First-principles data

ZrTiC2 in P4/mmm, #123 was studied in GGA-PBEsol, where its average DOS within approximately ±0.2 eV of the Fermi level equals 0.158 states/eV per atom, its mean magnitude of the group velocity on the Fermi surface equals 4.824 10⁵ m/s, its Drude plasma energy ħω_p averaged over directions equals 3.330 eV, its intraband plasma energy for polarisation parallel to the basal plane equals 3.291 eV, its free-carrier plasma energy in the c direction equals 3.407 eV and its direction-averaged resistivity scaling figure of merit (ρ0λ) equals 26.51 10⁻¹⁶ Ω m².

Ti3Nb3C4 in P-3m1 (at 2.5 GPa) was studied in r²SCAN, where its average DOS within approximately ±0.2 eV of the Fermi level equals 0.423 states/eV per atom.

NaAs in P4/mmm, #123 was studied in AM05, where its average DOS within approximately ±0.2 eV of the Fermi level equals 0.358 states/eV per atom.

Within GGA-PBE, a sheet of NbMoS4 is found to have an average DOS within approximately ±0.2 eV of the Fermi level of 0.365 states/eV per atom.

Within GGA-PBE, ReRh in P4/mmm, #123 (-1% uniaxial strain parallel to [110]) is found to have an average DOS within approximately ±0.2 eV of the Fermi level of 0.931 states/eV per atom, a mean magnitude of the group velocity on the Fermi surface of 5.116 10⁵ m/s, an E_strained − E_unstrained of 1.496 meV per atom and a uniaxial tensile stress (negative in compression) of -3.292 GPa.

Nb2F in Fmmm, #69 was studied in LAK, where its average DOS within approximately ±0.2 eV of the Fermi level equals 0.538 states/eV per atom and its mean magnitude of the group velocity on the Fermi surface equals 5.084 10⁵ m/s.

ZnGeN2 (zinc germanium dinitride) in P-6m2, #187 (in the ZnSiN2 lattice) was studied in PBE+D3(BJ), where its average DOS within approximately ±0.2 eV of the Fermi level equals 0.280 states/eV per atom and its mean magnitude of the group velocity on the Fermi surface equals 4.283 10⁵ m/s.

Ni4Al3In in Im-3m, #229 was studied in LDA, where its average DOS within approximately ±0.2 eV of the Fermi level equals 0.430 states/eV per atom.

Within WC, TiTaC2 in P4/mmm, #123 is found to have an average DOS within approximately ±0.2 eV of the Fermi level of 0.294 states/eV per atom and a mean magnitude of the group velocity on the Fermi surface of 6.825 10⁵ m/s.

Within GGA-PBE, TiCr2Ge6 in C222, #21 ((001) biaxial strain, ε∥ = -4.5%, ε⊥ = 0) is found to have an average DOS within approximately ±0.2 eV of the Fermi level of 0.374 states/eV per atom, a spin polarization near the Fermi level of -16.55 %, a largest single-site spin moment (m_max) of 0.882 μB, an E_strained − E_unstrained of 66.44 meV per atom and a mean biaxial stress (tension positive) of -17.60 GPa.

CdSnSSe in P4/mmm was studied in GGA-PBE, where its average DOS within approximately ±0.2 eV of the Fermi level equals 0.183 states/eV per atom and its mean magnitude of the group velocity on the Fermi surface equals 7.235 10⁵ m/s.

Th2BiPTe2 in P-4m2, #115 was studied in LAK, where its average DOS within approximately ±0.2 eV of the Fermi level equals 0.379 states/eV per atom.

Zr3Ti3In2C2 in P-4m2, #115 was studied in r²SCAN, where its average DOS within approximately ±0.2 eV of the Fermi level equals 0.602 states/eV per atom.

Within r²SCAN+rVV10, PtP2 in P-3m1 is found to have an average DOS within approximately ±0.2 eV of the Fermi level of 0.349 states/eV per atom.

Within GGA-PBE, VMoN2 in P4/mmm is found to have an average DOS within approximately ±0.2 eV of the Fermi level of 0.796 states/eV per atom, a mean magnitude of the group velocity on the Fermi surface of 3.863 10⁵ m/s, a spin polarization near the Fermi level of 15.60 % and a largest single-site spin moment (m_max) of 0.549 μB.

NbW2Si6 in Fmmm, #69 (+2% uniaxial strain parallel to [001]) was studied in GGA-PBEsol, where its average DOS within approximately ±0.2 eV of the Fermi level equals 0.272 states/eV per atom, its E_strained − E_unstrained equals 7.120 meV per atom and its uniaxial tensile stress (negative in compression) equals 8.413 GPa.

Within LDA, Al2NBr in P-6m2, #187 (in the Ga2NBr lattice) is found to have an average DOS within approximately ±0.2 eV of the Fermi level of 0.069 states/eV per atom.

Within GGA-PBE, CrNiTe2 in P-3m1, #164 (ε = +3% along [11-20], all other strain components zero) is found to have an average DOS within approximately ±0.2 eV of the Fermi level of 0.686 states/eV per atom, a mean magnitude of the group velocity on the Fermi surface of 3.798 10⁵ m/s, a spin polarization near the Fermi level of 31.57 %, a largest single-site spin moment (m_max) of 2.732 μB, an E_strained − E_unstrained of 7.040 meV per atom and a uniaxial tensile stress (negative in compression) of 3.310 GPa.

Within GGA-PBE, Sr2Hf2SiCl5 in Immm, #71 (under biaxial strain of -0.5% in the (010) plane) (remark: doubtful) is found to have an average DOS within approximately ±0.2 eV of the Fermi level of 0.228 states/eV per atom.

A sheet of CrSe2 (chromium diselenide) was studied in GGA-PBE, where its average DOS within approximately ±0.2 eV of the Fermi level equals 0.782 states/eV per atom, its spin polarization near the Fermi level equals 85.22 %, its average in-plane Young's modulus of the sheet equals 49.88 N/m and its largest single-site spin moment (m_max) equals 2.350 μB.

Within SCAN, BaMn2Sb2 in I4/mmm, #139 (remark: not the ground state) is found to have an average DOS within approximately ±0.2 eV of the Fermi level of 0.696 states/eV per atom, a spin polarization near the Fermi level of -39.05 % and a largest single-site spin moment (m_max) of 3.887 μB. In the lab, it shows an ordered moment of 3.83 μB (tetragonal ThCr2Si2-type, single crystal, for Mn, 6 K, single-crystal neutron diffraction).

epsilon-FeSi-type nickel monosilicide (under biaxial strain of +1% in the (001) plane) was studied in GGA-PBE, where its average DOS within approximately ±0.2 eV of the Fermi level equals 0.350 states/eV per atom, its E_strained − E_unstrained equals 0.826 meV per atom and its mean biaxial stress (tension positive) equals 1.307 GPa.

MoCoNi2 in F-43m, #216 was studied in GGA-PBE, where its average DOS within approximately ±0.2 eV of the Fermi level equals 1.078 states/eV per atom, its mean magnitude of the group velocity on the Fermi surface equals 1.874 10⁵ m/s, its spin polarization near the Fermi level equals 23.90 % and its largest single-site spin moment (m_max) equals 0.650 μB.

Within PBE+D3(BJ), InTaSe4 in P-6m2, #187 is found to have an average DOS within approximately ±0.2 eV of the Fermi level of 0.789 states/eV per atom.